We ran DFT-r2SCAN on Ti$_{2}$GaC MAX phase and found that its net moment is 0.0 μB per atom. When MgUHf$_{22}$O$_{24}$N$_{16}$ (No. 6) (gap: own, wavelength: 589, thickness: 500) is calculated with r2SCAN with independent particles and r2SCANh's gap, at 589 nm, the refractive index at 589 nm, if that lies below the direct gap is 2.28 and the birefringence at 589 nm, if that lies below the direct gap is 0.188. When the hydrogen interstitial in ErPr₃O₆ (R3̄) is calculated with r2SCAN, against HSE06's band edges (remark: 4f levels left out), the defect's donor level, below the conduction-band bottom is 2.10 eV, the defect's deepest level, from the nearer band edge is 2.10 eV, the defect's acceptor level, above the valence-band top is 3.33 eV and the formation energy of interstitial H⁺ at the valence-band top, from H2 gas is -1.83 eV. We ran PBEsol ΔSCF, scaled to measurement on RbYSiS$_{4}$ (No. 4) and found that its estimated energy of Ce³⁺'s lowest 4f-5d absorption is 2.93 eV. We ran DFT-r2SCAN on ordered Ga$_{0.5}$Al$_{0.5}$As (No. 26) and found that its shear modulus is 45 GPa and its Young's modulus is 113 GPa. When KBa$_{2}$AsO (No. 62) is calculated with DFT-HSE06, the calculated band gap is 1.4 eV. We ran DFT-r2SCAN on K$_{8}$Sr$_{8}$PbSn$_{7}$HBr$_{2}$Cl$_{36}$F (No. 1) and found that its volume is 27 Å³ per atom. When ZnAu$_{2}$SnS$_{4}$ (No. 82) is calculated with r2SCAN+rVV10, the density is 6.59 g/cm³, the energy above competing phases is 164 meV/atom and the cohesive energy is 3.43 eV/atom. When BC$_{2}$N (No. 8) is calculated with DFT-r2SCAN, the density is 2.19 g/cm³, the energy above competing phases is 178 meV/atom and the cohesive energy is 7.06 eV/atom. When Na2Li2Cu6Mg2As4S13 (I222) is calculated with DFT-HSE06, the energy of formation is -0.7 eV per atom. We ran r2SCAN+rVV10 on NaAgPdCl$_{4}$ (No. 54) and found that its calculated band gap is 1.3 eV. We ran DFT-r2SCAN on Ra2BaLaPd4 (P21/m) and found that its mean surface energy of the equilibrium shape is 0.38 J/m², its share of the equilibrium shape on its main form of face is 49 %, its flatness of the equilibrium shape is 1.97, its elongation of the equilibrium shape is 1.15, its sphericity of the equilibrium shape is 0.81 and its formation energy of a 5 nm particle is -0.478 eV per atom. When BaSc4Ir3Zn (P4/nmm) is calculated with DFT-PBEsol, the bulk modulus is 44 GPa. We ran DFT-r2SCAN on the (0001) surface plane of P$_{2}$O$_{5}$ (No. 150) and found that its ionization potential is 9.1 eV. As measured, GaSe (phase not stated) has a formation enthalpy of -161.2 kJ/mol, or -0.8354 eV/atom. We ran vdW-DF-cx on GaSe (No. 12) and found that its energy of formation is -0.5 eV per atom. We ran DFT-r2SCAN on the (11-20) surface of AlCrO3 (R32) and found that its surface energy is 2.2 J/m². When Tm$_{3}$BO$_{6}$ (No. 36) is calculated with DFT-HSE06 (remark: 4f levels left out), the calculated least direct gap is 6.45 eV and the calculated band gap with spin-orbit coupling is 6.35 eV. We ran r2SCAN+rVV10 on the (101) surface plane of AgCoTe$_{4}$ (No. 14) and found that its work function is 4.9 eV. We ran DFT-r2SCAN on Nb$_{5}$C$_{4}$H (No. 87) and found that its calculated band gap is 0.0 eV. We ran DFT-r2SCAN on the (100) surface plane of Ba$_{3}$B$_{2}$N$_{4}$ (No. 221) (remark: perhaps lowered by a distortion) and found that its surface energy is 0.8 J/m². We ran DFT-r2SCAN on the (101) surface of Zn3GeAs2S2 (P-4m2) (remark: may be polar) and found that its surface energy is 0.7 J/m². We ran DFT-r2SCAN on the (210) surface plane of TmRu (No. 221) and found that its surface energy is 2.0 J/m². When HgTe (No. 136) is calculated with r2SCAN+rVV10, the net moment is 0.0 μB per atom. We ran r2SCAN+U on NaCrV$_{4}$O$_{12}$ (No. 15) and found that its volume is 11 Å³ per atom.